PBEsol run on Al2PAs [R3m] finished: volume = 21.7 Å³ per atom
PBEsol run on BaCuF4 [Cmc21], -1% uniaxial strain along [001] finished: volume = 14.0 Å³ per atom [experiment: unstrained BaCuF4 (Cmc21): volume = 14.46 Å³/atom (diffraction)]
r2SCAN run on AlB2 (aluminum diboride) [P6/mmm] finished: volume = 8.5 Å³ per atom
PBE run on wurtzite boron arsenide [P6_3mc], biaxially strained by -2% in the (0001) plane finished: volume = 13.4 Å³ per atom [experiment: unstrained BAs (F-43m): volume = 13.63 Å³/atom (diffraction)]